PET-OMAD-S (machine-learned potential) gives CdO3Zn2 (space group P63mc, No. 186) (uniaxial strain ε = +2.4% along [0001]) (remark: without LO-TO splitting) a highest-frequency Γ mode without LO–TO splitting of 564 cm-1.
GGA-PBEsol gives zinc-blende AlAs (space group F-43m) (+2.25% shear strain between [110] and [001]) a strain energy of 1.864 meV per atom and a tangential stress of 1.156 GPa.
r²SCAN gives PbCd2Se3 (space group P-3m1) a formation energy per atom of -0.66 eV per atom.
r²SCAN gives B2 InPd a DOS within ~0.2 eV of EF of 0.316 states/eV per atom and an average Fermi velocity of 11.45 10⁵ m/s.
r²SCAN gives WTi (space group Imma) (on the lattice of WMo) a DOS within ~0.2 eV of EF of 1.083 states/eV per atom and an average Fermi velocity of 3.612 10⁵ m/s.
GGA-PBEsol gives BGa2P3 (space group Imm2, No. 44) (biaxially strained by +3% in the (001) plane, cell otherwise fixed) a mean nearest-neighbour (NN) spacing of 2.141 Å, a min. Ga–1NN distance of 2.352 Å and a longest center-to-vertex distance in the Ga coordination polyhedron of 2.400 Å.
DFT-LDA gives FHg (space group P63mc, No. 186) a DOS within ~0.2 eV of EF of 0.296 states/eV per atom and an average Fermi velocity of 6.820 10⁵ m/s.
In experiments on AlO3Y (Pnma), the bulk modulus is 192 GPa. DFT-LDA gives cubic perovskite AlO3Y a bulk elastic modulus of 231 GPa.
MACE-MPA-0 (machine-learned potential) predicts that Ag3AlCu3Sn (space group Pm, No. 6) (biaxial ε∥ = +2.4%, (001) plane) has a strain energy of 3.043 meV per atom and a ⟨σ∥⟩ (tension positive) of 1.411 GPa.
GGA-PBEsol gives AsCaFZn (space group P-6m2, No. 187) (external pressure of 6 GPa) an average volume per atom of 22.0 Å3/atom.
GGA-PBE predicts that Ge2PbSi (space group P3m1, No. 156) (external pressure of 3 GPa) has a lattice parameter a of 4.125 Å, a c-axis lattice parameter of 6.960 Å, a crystallographic density Dx of 6.161 g/cm³, a mean nearest-neighbour (NN) spacing of 2.480 Å, a min. Ge–1NN distance of 2.399 Å and a longest center-to-vertex distance in the Ge coordination polyhedron of 2.719 Å.
r²SCAN predicts that Cd3Se2Te (space group Cmc21, No. 36) (uniaxial strain ε = -3.6% along [100]) has a strain energy of 5.427 meV per atom and a tension-positive uniaxial stress of -1.576 GPa.
GGA-PBE predicts that h-NSc (space group P63/mmc, No. 194) has a lowest optical phonon frequency at Γ (imaginary shown as negative) of 226.8 cm-1.
PET-OMat-S (machine-learned potential) predicts that VTiTaC3 (space group I4mm) (-0.8% biaxial strain in the (001) plane) has a strain energy of 2.748 meV per atom and a ⟨σ∥⟩ (tension positive) of -5.476 GPa.
GGA-PBE predicts that L10 GaTi (uniaxial strain ε = -2.4% along [001]) (remark: without LO-TO splitting) has a highest-frequency Γ mode without LO–TO splitting of 268 cm-1.
In experiments on unstrained NTi (Fm-3m), the volume is 9.49 Å³/atom (diffraction). DFT-LDA predicts that NTi (uniaxial strain ε = -1% along [001]) has an average volume per atom of 9.0 Å3/atom.
revPBE+D3(BJ) gives rhombohedral Al4C3 (uniaxial strain ε = +2.4% along [1-100]) a theoretical Eg^dir of 2.091 eV.
GGA-PBE gives Hf2O6PbSn (space group Amm2, No. 38) (biaxially strained by +2% in the (010) plane, cell otherwise fixed) a conduction-band effective mass of 0.37 m₀.
GGA-PBEsol gives Ba2ZrTiO6 (space group Fm-3m) (+1.6% biaxial strain in the (110) plane) (remark: doubtful) a lowest optical phonon frequency at Γ (imaginary shown as negative) of -38.24 cm-1.
PET-MAD-S 1.6 (machine-learned potential) predicts that ordered InSb0.75As0.25 (space group P3m1, No. 156) has an average volume per atom of 33.2 Å3/atom.
In the lab, InN (Fm-3m) shows a bulk modulus of 163 GPa (rock-salt, high-pressure phase, zero-pressure value, energy-dispersive XRD). revPBE gives rock-salt InN a bulk elastic modulus of 152 GPa.
GGA-PBEsol predicts that PdCoNi2 (space group P-6m2) has a crystallographic density Dx of 10.08 g/cm³, a mean nearest-neighbour (NN) spacing of 2.451 Å, a lattice parameter a of 2.566 Å, a c-axis lattice parameter of 8.167 Å and an average Pd-site bond length (12 nearest neighbors) of 2.600 Å.
PBE+U predicts that Li5Ag3CrO6 (space group P63cm) has an average volume per atom of 11.8 Å3/atom.
rev-vdW-DF2 predicts that a sheet of CdSiS3 (remark: doubtful) has a workfunction of 5.17 eV.